{"formula": "NbRuIrCo", "sg": "Pmmm", "xc": "MACE-MPA-0 (machine-learned potential)", "remark": "without LO-TO splitting", "highest Γ-point phonon frequency [cm⁻¹]": 200}
{"formula": "InGaTe2", "sg": "R3m", "xc": "SevenNet-0+D3(BJ) (machine-learned potential)", "remark": "without LO-TO splitting", "highest Γ-point phonon frequency [cm⁻¹]": 223}
{"formula": "AlSb", "sg": "F-43m", "xc": "LDA", "remark": "without LO-TO splitting", "highest Γ-point phonon frequency [cm⁻¹]": 316, "measured": "highest zone-centre phonon = 319 cm⁻¹ (infrared reststrahlen reflectivity)"}
{"formula": "MoSeTe", "case": "sheet, biaxially strained in plane by +1%", "xc": "SevenNet-0 (machine-learned potential)", "remark": "without LO-TO splitting", "highest Γ-point phonon frequency [cm⁻¹]": 276}
{"formula": "hcp Al", "case": "ε_biax = -2.4% in the (0001) plane", "xc": "SCAN", "remark": "without LO-TO splitting", "highest Γ-point phonon frequency [cm⁻¹]": 300}
{"formula": "TaTeSe", "case": "sheet", "xc": "MACE-MPA-0 (machine-learned potential)", "remark": "without LO-TO splitting", "highest Γ-point phonon frequency [cm⁻¹]": 226}
{"formula": "CoBr2", "case": "sheet", "xc": "LDA", "remark": "without LO-TO splitting", "highest Γ-point phonon frequency [cm⁻¹]": 219}
{"formula": "W2Ta", "sg": "P-3m1", "case": "keeping the W2Mo lattice", "xc": "PBE", "remark": "without LO-TO splitting", "highest Γ-point phonon frequency [cm⁻¹]": 202}